[r2SCAN] Co2TiSi (space group P63/mmc): ΔHf = -0.5 eV/atom [measured: Co2TiSi (Fm-3m): formation enthalpy = -245 kJ/mol (give or take 0.018, at 298 K, by direct synthesis calorimetry)]
[PBEsol] Mo₃N₄ (space group Pm3̄m): ΔHf = -0.3 eV/atom